HSE06@PBE gives the gallium aluminum phosphide Ga2AlP3 [Imm2] ([001]–[100] shear strain: +4.5%) a computed smallest valence-to-conduction band gap at the same k-point of 2.588 eV.
HSE06@PBE gives Mg4ZrSnO8 [P2/m] (+4.5% biaxial strain in the (001) plane) a computed smallest valence-to-conduction band gap at the same k-point of 4.659 eV.
HSE06@PBE predicts that B20 osmium monosilicide has a computed smallest valence-to-conduction band gap at the same k-point of 1.110 eV. In experiments on OsSi (P213), the band gap is 0.34 eV (direct).
RPBE predicts that LaBiAl2O6 [I-42m] has a computed smallest valence-to-conduction band gap at the same k-point of 2.665 eV.
r2SCAN predicts that InBN2 [P3m1] has a computed smallest valence-to-conduction band gap at the same k-point of 0.577 eV.
r²SCAN+D3(BJ)-ATM predicts that Cd2As3I [C2/c] (biaxially strained by +4.5% in the (001) plane) has a computed smallest valence-to-conduction band gap at the same k-point of 1.120 eV.
LDA gives magnesium chromate [I4_1/amd] a computed smallest valence-to-conduction band gap at the same k-point of 1.938 eV.
PBE0@PBE gives α-quartz silica [P3_221] ([0001] axis strained uniaxially by +2%) a computed smallest valence-to-conduction band gap at the same k-point of 8.550 eV. Experimentally, unstrained SiO2 (P42/mnm) has an optical gap of 8.75 eV (single crystal, 290 K, optical absorption threshold).
PW91 predicts that BaMgS2 [R-3m] (on the lattice of SrMgS2) has a computed smallest valence-to-conduction band gap at the same k-point of 2.468 eV.
HSE06 gives ordered Sc0.75In0.25N [P4/mmm] a computed smallest valence-to-conduction band gap at the same k-point of 1.335 eV.
HSE06@PBE gives K2NaAlF6 [Fm-3m] a computed smallest valence-to-conduction band gap at the same k-point of 9.085 eV.
mBJ gives rhombohedral potassium niobate [R3m] ([11-20] axis strained uniaxially by +1%) a computed smallest valence-to-conduction band gap at the same k-point of 3.778 eV.
PW91 predicts that Ge5Si [I-4m2] (remark: doubtful: the gap is so narrow that the bands may be crossed or inverted) has a computed smallest valence-to-conduction band gap at the same k-point of 0.037 eV.
HSE06@PBE gives AuGaF4 [Cmmm] (remark: doubtful: the step to a band edge, which was taken from another method's bands, may not hold here) a computed smallest valence-to-conduction band gap at the same k-point of 1.766 eV.
HSEsol gives Mg3PAs [Pmm2] a computed smallest valence-to-conduction band gap at the same k-point of 1.943 eV.
PBE predicts that Pb7S6Se [R3m] has a computed smallest valence-to-conduction band gap at the same k-point of 1.341 eV.
PBEsol gives wurtzite GaN [P63mc] (+2.4% uniaxial strain along [1-100], other dimensions held) a computed smallest valence-to-conduction band gap at the same k-point of 1.711 eV. In the lab, unstrained GaN (wurtzite, P63mc) shows a band gap of 3.45 eV (298 K).
GW (G₀W₀@PBE) predicts that CdI2-type hafnium diselenide has a computed smallest valence-to-conduction band gap at the same k-point of 2.315 eV. In the lab, it shows a smallest direct gap of 2.02 eV (1T, reflectivity).
GW (G₀W₀@PBEsol) predicts that TiSiC2 [P3m1] (+2% biaxial strain in the (0001) plane) has a computed smallest valence-to-conduction band gap at the same k-point of 1.836 eV.
HSE06@PBE predicts that YAl3O6 [C2/m] (+1.5% biaxial strain in the (001) plane) has a computed smallest valence-to-conduction band gap at the same k-point of 5.946 eV.
r2SCAN gives ZnGeCSe [I212121] (+4.5% biaxial strain in the (100) plane) a computed smallest valence-to-conduction band gap at the same k-point of 0.871 eV.
PBE gives an atomically thin sheet of SnPtSe2S2 a computed smallest valence-to-conduction band gap at the same k-point of 1.212 eV.
PBE gives a sheet of Hf3S4Se2 a computed smallest valence-to-conduction band gap at the same k-point of 1.096 eV.
PBE predicts that an atomically thin sheet of scandium chloride has a computed smallest valence-to-conduction band gap at the same k-point of 3.935 eV.